| compound | symmetry | case | measured | functional | remark | result |
|---|---|---|---|---|---|---|
| Ru3Rh3Al2 | Pmmm | - | - | HSE06 | - | softest optical mode frequency at q = 0 (negative if unstable) -86.63 cm-1 |
| rock-salt RbF | Fm-3m | +1% uniaxial strain along [110] | unstrained RbF (Fm-3m): electronic permittivity 1.96, refractive index 1.397 (at 589 nm) | PBEsol | - | softest optical mode frequency at q = 0 (negative if unstable) 143.1 cm-1; average electronic part of the relative permittivity 2.139; mean long-wavelength refractive index 1.463 |
| MnPtCoSn | F-43m | - | - | MACE-MPA-0 (machine-learned potential) | - | softest optical mode frequency at q = 0 (negative if unstable) 122.3 cm-1 |
| CsLi2Cl3 | P-4m2 | - | - | SevenNet-0 (machine-learned potential) | - | softest optical mode frequency at q = 0 (negative if unstable) 58.66 cm-1 |
| CoCuBi | F-43m | - | - | PET-OMat-S (machine-learned potential) | - | softest optical mode frequency at q = 0 (negative if unstable) 122.8 cm-1 |
| ordered PbMgS0.5Se1.5 | P4mm | - | - | PBEsol | - | softest optical mode frequency at q = 0 (negative if unstable) 32.39 cm-1 |
| MnFe11Ag4Pd2Ni2 | I4mm | - | - | PET-OMat-S (machine-learned potential) | - | softest optical mode frequency at q = 0 (negative if unstable) 49.34 cm-1 |
| Ti3Cu2Al | P4/mmm | - | - | HSE06 | - | softest optical mode frequency at q = 0 (negative if unstable) 97.35 cm-1 |
| In5Ga2NSb6 | R3m | - | - | PET-OMat-S (machine-learned potential) | - | softest optical mode frequency at q = 0 (negative if unstable) 13.40 cm-1 |
| CuCa2GaTe4 | I-42m | - | - | MACE-MPA-0 (machine-learned potential) | - | softest optical mode frequency at q = 0 (negative if unstable) 38.36 cm-1 |
| FeCo2In | P4/mmm | - | - | PBEsol | - | softest optical mode frequency at q = 0 (negative if unstable) 92.68 cm-1 |
| CdGa4Sb4Se | Cm | - | - | SevenNet-0 (machine-learned potential) | - | softest optical mode frequency at q = 0 (negative if unstable) 26.03 cm-1 |
| Ag3VSSe3 | R3m | - | - | HSE12s | - | softest optical mode frequency at q = 0 (negative if unstable) 33.26 cm-1 |
| BaZnGeS4 | P21/m | - | - | PET-OMAD-S (machine-learned potential) | - | softest optical mode frequency at q = 0 (negative if unstable) -71.84 cm-1 |
| C4H7I2NS2 | Cc | +0.8% strain applied along the [010] axis | - | PBEsol | - | softest optical mode frequency at q = 0 (negative if unstable) 20.56 cm-1; average electronic part of the relative permittivity 3.871; mean long-wavelength refractive index 1.968 |
| Pb3NiN2O | P4/mmm | - | - | SevenNet-l3i5 (machine-learned potential) | doubtful: it relaxed to a cell whose proportions differ from the given one's by over 8% | softest optical mode frequency at q = 0 (negative if unstable) -219.1 cm-1 |
| HfPtNi2Al4 | R3m | - | - | SevenNet-0 (machine-learned potential) | - | softest optical mode frequency at q = 0 (negative if unstable) 68.56 cm-1 |
| Zr3V3Ir2 | Pmm2 | - | - | PBEsol | - | softest optical mode frequency at q = 0 (negative if unstable) 102.0 cm-1 |
| SrCaFePbO6 | F-43m | - | - | CHGNet 0.3.0 (machine-learned potential) | - | softest optical mode frequency at q = 0 (negative if unstable) -218.0 cm-1 |
| InFeIr2 | Fm-3m | - | - | SOGGA | - | softest optical mode frequency at q = 0 (negative if unstable) 130.4 cm-1 |
| ordered Cd0.2Hg0.8Te | I-4 | - | - | PBEsol | - | softest optical mode frequency at q = 0 (negative if unstable) 25.37 cm-1 |
| WRuCoSi3 | Pmm2 | - | - | PET-OMat-S (machine-learned potential) | - | softest optical mode frequency at q = 0 (negative if unstable) 154.3 cm-1 |
| Ti3Cu7 | C2/m | - | - | EAM (force field) | - | softest optical mode frequency at q = 0 (negative if unstable) 65.10 cm-1 |
| LaRuPtSi2 | P4/nmm | - | - | SevenNet-l3i5 (machine-learned potential) | - | softest optical mode frequency at q = 0 (negative if unstable) 66.70 cm-1 |
| Sc4AuAg2Al | R-3m | - | - | PET-OMAD-S (machine-learned potential) | - | softest optical mode frequency at q = 0 (negative if unstable) 47.03 cm-1 |
| FeCo3Ni3 | I4mm | - | - | PET-OMat-S (machine-learned potential) | - | softest optical mode frequency at q = 0 (negative if unstable) 90.89 cm-1 |
| YZr3N4 | P63/mmc | - | - | PBEsol | - | softest optical mode frequency at q = 0 (negative if unstable) 67.37 cm-1 |
| BeZnTe2 | P-4m2 | +1.5% biaxial strain parallel to (001) | - | PBEsol | - | softest optical mode frequency at q = 0 (negative if unstable) 72.08 cm-1; average electronic part of the relative permittivity 8.231; mean long-wavelength refractive index 2.869 |
| ordered TiNi2Al0.5Ga0.5 | P4/mmm | - | - | PET-OMat-S (machine-learned potential) | - | softest optical mode frequency at q = 0 (negative if unstable) 96.66 cm-1 |
| BaSr3S4 | P4/mmm | - | - | AM05 | - | softest optical mode frequency at q = 0 (negative if unstable) 51.69 cm-1 |
| ordered MgP0.5As1.5 | Cmc21 | - | - | PBEsol | - | softest optical mode frequency at q = 0 (negative if unstable) 33.79 cm-1 |
| Mg3HfAu4 | P4/mmm | - | - | MACE-MPA-0 (machine-learned potential) | - | softest optical mode frequency at q = 0 (negative if unstable) 42.10 cm-1 |